Simulation summary

In the lab, undoped PbS0.5Se0.5 (alloy, Fm-3m) shows a band gap of 0.33 eV (300 K).
Q: What does hybrid DFT (HSE06) give for neutral Pb on the Se site in Pb2SSe (R-3m, rhombohedral) (supercell size: 52 atoms) (remark: doubtful: the step to a band edge, which was taken from another method's bands, may not hold here)?
A: The calculated largest energy gap near the Fermi level is 0.260 eV and the calculated energy gap between occupied and unoccupied states is 0.000 eV.

Task: estimate the DFT (r2SCAN) result for a neutral Te-site vacancy (next to 1 Cd and 3 Hg) in CdHgZnTe3 (P3m1, trigonal) (supercell size: 24 atoms).
Answer: calculated largest energy gap near the Fermi level 1.261 eV and calculated energy gap between occupied and unoccupied states 1.261 eV